{"formula": "Tl₂CuPS₄", "sg": "C2, #5", "xc": "r2SCAN", "formation enthalpy [eV atom⁻¹]": -0.41}
{"formula": "cubic perovskite BaMoO₃", "sg": "Pm3̄m, #221", "xc": "r2SCAN", "net magnetization [μB per atom]": 0.00}
{"formula": "NaLiFeO₃ (sodium lithium iron oxide)", "sg": "Fdd2, #43", "xc": "r2SCAN+U", "crystallographic density D_x [g/cm^3]": 3.80}
{"formula": "K4Zr3Sn2S10", "sg": "P-1", "xc": "r2SCAN+rVV10", "net magnetization [μB per atom]": 0.00}
{"formula": "Li3Cr2O5", "sg": "P-1", "xc": "r2SCAN+U", "mean atomic volume [Å3/atom]": 8.5}
{"formula": "La₂Pt₂AsP", "sg": "P3̄m1, #164", "xc": "r2SCAN", "compression modulus [GPa]": 116}
{"formula": "W₂MnB₂ (tungsten manganese boride)", "sg": "Cmmm, #65", "xc": "r2SCAN", "formation enthalpy [eV atom⁻¹]": -0.35}
{"formula": "CoFeSiO₄", "sg": "Imma, #74", "case": "element: Fe", "xc": "PBEsol+U+V (U and V by linear response)", "energy gap at the PBEsol+U+V level [eV]": 3.10}
{"formula": "CaSmAlO4", "sg": "I4mm", "xc": "r2SCAN+rVV10", "formation enthalpy [eV atom⁻¹]": -3.56}
{"formula": "ScNiSi2", "sg": "Cmcm", "xc": "r2SCAN", "mean atomic volume [Å3/atom]": 14.1}
{"formula": "KAg₃HfS₄ (potassium silver hafnium sulfide)", "sg": "P4̄3m, #215", "xc": "r2SCAN", "formation enthalpy [eV atom⁻¹]": -0.92}
{"formula": "BaBe₂N₂ (barium beryllium nitride)", "sg": "I4/mcm, #140", "xc": "the Wannier-Mott model (on r2SCAN's masses and permittivity)", "Wannier-Mott exciton binding energy [eV]": 0.176, "a_exc (Wannier-Mott) [Å]": 8.1}
{"formula": "Sr₂ZnO₂I₂", "sg": "Cmce, #64", "xc": "r2SCAN+rVV10", "crystallographic density D_x [g/cm^3]": 5.33, "energy above the convex hull of competing phases [meV per atom]": 16, "energy of cohesion [eV atom⁻¹]": 4.23}
{"formula": "Zn2BeO3", "sg": "Cmc21", "xc": "PBE", "compression modulus [GPa]": 152}
{"formula": "Cs₂ScAlS₄ (cesium scandium aluminum sulfide)", "sg": "C2/c, #15", "xc": "G0W0 from r2SCAN", "calculated E_g,dir − E_g (G0W0, no excitonic effects) [eV]": 0.00}
{"formula": "Y₂O₂S", "sg": "Pnma, #62", "xc": "HSE06", "calculated E_g^dir [eV]": 3.83}
{"formula": "UTa4C5", "sg": "P63/mmc", "xc": "r2SCAN", "remark": "the magnetic order is undecided", "net magnetization [μB per atom]": 0.00}
{"formula": "AgI₄Br₅", "sg": "C2, #5", "xc": "HSE06", "calculated band gap [eV]": 1.76}
{"formula": "AlSiSe₃", "sg": "P3̄1m, #162", "xc": "HSE06", "calculated E_g^dir [eV]": 2.98}
{"formula": "intermetallic LuMgRh₄Sn₂", "sg": "R3̄m, #166", "xc": "r2SCAN", "formation enthalpy [eV atom⁻¹]": -0.75}
{"formula": "intermetallic ZrRh", "sg": "Cmcm, #63", "xc": "r2SCAN", "crystallographic density D_x [g/cm^3]": 8.95, "energy above the convex hull of competing phases [meV per atom]": 21, "energy of cohesion [eV atom⁻¹]": 6.42, "density of states at the Fermi level [per eV per atom]": 0.70}
{"formula": "VOBr₂", "sg": "Imm2, #44", "xc": "r2SCAN+rVV10", "crystallographic density D_x [g/cm^3]": 4.45, "energy above the convex hull of competing phases [meV per atom]": -39, "energy of cohesion [eV atom⁻¹]": 4.33}
{"formula": "LaBi₂O₄Cl", "sg": "P4/mmm, #123", "xc": "r2SCAN+rVV10", "calculated E_g^dir [eV]": 2.00, "expt.": "LaBi2O4Cl (P21/c): band gap = 2.79 eV (powder, optical absorption edge)"}
{"formula": "Pb₂Fe₂O₅ (lead iron oxide)", "sg": "I4/mmm, #139", "xc": "r2SCAN+U", "net magnetization [μB per atom]": 0.00}